{"compound": "(11-20)-oriented Al2 As3 In1 surface", "space_group": "P3m1", "system": "8.3 Å thick film", "method": "HSE06@PBE", "calculated E_g (direct) [eV]": 2.003}
{"compound": "(11-20)-oriented C2 Ga1 V1 surface", "space_group": "R3m", "system": "6.5 Å thick film", "method": "PBEsol", "surface energy per unit area [J/m²]": 1.98}
{"compound": "(11-20)-oriented Cd1 Hg1 S2 surface", "space_group": "R3m", "system": "8.4 Å thick film", "method": "SevenNet-0 (machine-learned potential)", "surface energy per unit area [J/m²]": 0.23}
{"compound": "Ge2 Si1", "space_group": "C2/m", "system": "aluminum-for-silicon substitution, doped with 25% aluminum", "method": "PBEsol", "calculated gap between the highest occupied and lowest unoccupied levels [eV]": 0.000}
{"compound": "Al1 Ga2 N3", "space_group": "Fmm2", "system": "atomically thin sheet, 1L nanosheet", "method": "rVV10", "energy of cleavage [J/m²]": 0.45}
{"compound": "(110)-oriented rutile tin dioxide surface", "system": "10.2 Å thick film", "method": "PBE+D3(BJ)", "IP [eV]": 7.11, "measured": "SnO2 (rutile, P42/mnm): ionisation energy = 8.5 eV"}
{"compound": "InGaZnO4", "space_group": "R3m", "system": "(11-20) surface, 6.7 Å film", "method": "PBEsol", "IP [eV]": 6.47}
{"compound": "S2 Se3 Sn3 Te1", "space_group": "Cm", "method": "PBE+D3(BJ)", "remark": "doubtful", "N(E) within ~0.2 eV of E_F [states/eV per atom]": 0.096}
{"compound": "A15 Nb3Pb", "space_group": "Pm-3n", "method": "SCAN", "N(E) within ~0.4 eV of E_F [states/eV per atom]": 1.062}
{"compound": "tetragonal bismuth oxyiodide", "space_group": "P4/nmm", "system": "atomically thin sheet, layer count 3", "method": "HSE06@PBE", "calculated E_g (direct) [eV]": 2.672, "measured": "bulk BiOI (P4/nmm): smallest direct gap = 1.94 eV (298 K, optical absorption)"}
{"compound": "Pd2 S1 Se1 Te2", "space_group": "Pm", "system": "phosphorus-for-selenium substitution, 1 of 4 replaced", "method": "PBE", "unit-cell edge length a [Å]": 4.903, "lattice parameter b [Å]": 3.900, "cell parameter along the c axis [Å]": 6.762, "mean dopant-site bond length (CN = 3) [Å]": 2.525, "ΔV/V (per-atom volumes) [%]": -1.484}
{"compound": "GeSnO4", "space_group": "Cmmm", "system": "(010) surface, 6.6 Å film", "method": "rev-vdW-DF2", "calculated E_gap [eV]": 1.39}
{"compound": "(110)-oriented Hf1 Si1 Te4 surface", "space_group": "Cmc21", "system": "3.8 Å thick film", "method": "PBE", "mean nearest-neighbour distance [Å]": 2.634, "film thickness measured between the outermost atomic centers [Å]": 4.380, "minimum interatomic distance [Å]": 2.546}
{"compound": "Ge2 Ir1 Pt1", "space_group": "Pmn21", "method": "MACE-MPA-0 (machine-learned potential)", "lowest zone-center optical phonon frequency (negative if imaginary) [cm⁻¹]": 53.88}
{"compound": "MnP-type NiSi", "space_group": "Pnma", "system": "(001) surface, 11.1 Å film", "method": "PET-OMat-S (machine-learned potential)", "surface energy per unit area [J/m²]": 1.81}
{"compound": "N3 Ti2 Zr1", "space_group": "P-3m1", "method": "r2SCAN", "formation enthalpy [eV/atom]": -1.90}